Calculated properties

- AsFCl2 (Cm): r²SCAN+D3(BJ) (remark: doubtful: it relaxed to a cell whose proportions differ from the given one's by over 8%) bulk modulus 9 GPa
- YScIn2N4 (P4mm): SevenNet-l3i5+D3(BJ) (machine-learned potential) bulk modulus 182 GPa
- ordered K0.4Li0.6I (C2/m): MACE-MPA-0+D3(BJ) (machine-learned potential) bulk modulus 16 GPa
- Li4Sr3SnGeN6 (Cm): SevenNet-0 (machine-learned potential) bulk modulus 70 GPa
- Zn3Se2Te (C222): Stillinger-Weber (force field) bulk modulus 73 GPa
- LiCd2GaS4 (I-42m): SevenNet-0 (machine-learned potential) bulk modulus 42 GPa
- CoGa2 (P4/mmm): MACE-MPA-0 (machine-learned potential) bulk modulus 125 GPa
- BaSrHf3Se8 (Cm): PBEsol bulk modulus 44 GPa
- CsAlTe2 (C2/c): PET-OMat-S (machine-learned potential) bulk modulus 9 GPa
- ordered HgTe0.75Se0.25 (P-43m): PBEsol bulk modulus 44 GPa
- YRhIn2 (Cmcm): HISS bulk modulus 99 GPa
- Be2HgZn3Te6 (P3m1): PBEsol bulk modulus 51 GPa
- Sr2Ge (Fm-3m): LDA bulk modulus 33 GPa
- Al2Zr2Zn (I4/mmm): PBEsol bulk modulus 107 GPa
- Hg4STe3 (P3m1): PET-OMat-S (machine-learned potential) bulk modulus 36 GPa
- CaMgIn2 (Fm-3m): LDA bulk modulus 46 GPa
- Nb5Ge (Cmmm): PBEsol bulk modulus 183 GPa
- SrGeF6 (R-3): HSEsol+SOC bulk modulus 5 GPa
- ordered CGe0.5Si3.5 (R3m): SevenNet-0 (machine-learned potential) bulk modulus 95 GPa
- MgInGaTe4 (I-4): PBEsol bulk modulus 28 GPa
- ordered TaGe0.25Si1.75 (P4mm): MACE-MPA-0 (machine-learned potential) bulk modulus 175 GPa
- WInO4 (Cmmm): PET-MAD-S 1.6 (machine-learned potential) bulk modulus 230 GPa
- ZrTaAlC (P-3m1): PBEsol bulk modulus 161 GPa
- PdAuAgIn (Pmmm): PBEsol bulk modulus 141 GPa
- YAgPb2S4 (P2/m): PBEsol bulk modulus 70 GPa
- Gd3As2Bi (P-3m1): MACE-MPA-0 (machine-learned potential) bulk modulus 65 GPa
- PdTe2 (P-3m1): PET-OMAD-S (machine-learned potential) bulk modulus 76 GPa; vs experimental value: bulk modulus 59 GPa (trigonal layered CdI2-type, powder, 300 K, high-pressure XRD)
- ordered W0.25Mo0.75N (Cmm2): PET-OMat-S (machine-learned potential) bulk modulus 353 GPa
- Pd7Cu (Fm-3m): EAM (force field) bulk modulus 188 GPa
- Ga2AlBAs4 (P-42m): GFN1-xTB (tight binding) bulk modulus 72 GPa
- MgSc2ZrO (P4/mmm): LDA bulk modulus 112 GPa
- Ru4HfSi3 (Im-3m): PBEsol bulk modulus 261 GPa